compound; space group; system; observed; theory; remark; magnetic moment [μB/atom]
Ru2Co2Cu2AlGa; P4mm; 1 + 1 superlattice; -; GGA-PBEsol; -; 0.42
Ni2Pd2Au; Pmmn; 2 + 2 superlattice; -; HSE; -; 0.42
ZrMnGeC; P-6m2; -; -; GGA-PBEsol; -; 0.27
MgMnMo2O8; P-1; 2 + 2 superlattice; -; GGA-PBEsol; not the ground state; 0.42
PtMn2Ni2; P4/m; 1 + 1 superlattice; -; TPSS; -; 1.79
HoCsS2; R-3m; -; -; TASK; not the ground state; 1.00
Rh6FeIr; P-6m2; 1 + 1 superlattice; -; r²SCAN; -; 0.65
TaTiCo2; P4/mmm; 1 + 1 superlattice; -; r²SCAN; -; 0.71
Ca2Mn2SbAsH2; P4mm; 1 + 1 superlattice; -; r²SCAN; not the ground state; 0.77
Au2MnRhS4; P2/c; 2 + 2 superlattice; -; HSE; doubtful: the cell isn't fully relaxed; 0.50
inverse Heusler Fe2NiGa; -; -; saturation moment per atom = 1.222 μB (inverse Heusler, Hg2CuTi type, SQUID magnetometry); MS-PBEl; -; 1.25
TiFe2Al; Fm-3m; -; TiFe2Al (phase not stated): saturation moment per atom = 0.0275 μB (4.2 K); GGA-PBEsol; -; 0.23
Cr2TiTe2Se2; P21/m; 2 + 2 superlattice; -; GGA-PBEsol; -; 0.94
CoNiSi2; Pmm2; 1 + 1 superlattice; -; DFT-LDA; -; 0.00
MnFeCoGa; Pmm2; 2 + 2 superlattice; MnFeCoGa (F-43m): saturation moment per atom = 0.8 μB (5 K, SQUID magnetometry); GGA-PBEsol; doubtful; 0.77
LaSmMn2Ga2; P4mm; 1 + 1 superlattice; -; MVS; -; 2.27
MnSeTe; -; two-dimensional structure, two layers, turned 180°, Se over Se; -; DFT-LDA; -; 0.95
Sc4Mn2Fe2Si3Ge; Pm; 2 + 2 superlattice; -; HSE; -; 1.09
NaCuMnSe2; P3m1; -; -; PBEsol0; -; 1.00
InCrFBrCl; Pmm2; 2 + 2 superlattice; -; GGA-PBEsol; -; 0.80
AgAuCu2Co2Sn2; Pmmm; 2 + 2 superlattice; -; GGA-PBEsol; -; 0.06
Zr2CuRh; Cmmm; 2 + 2 superlattice; -; GGA-PBEsol; -; 0.01
Co2AgAl; P4/mmm; -; -; GGA-PBEsol; -; 0.51
FeCo2Ir2ZnGa2; P4mm; 1 + 1 superlattice; -; vdW-DF2; -; 0.58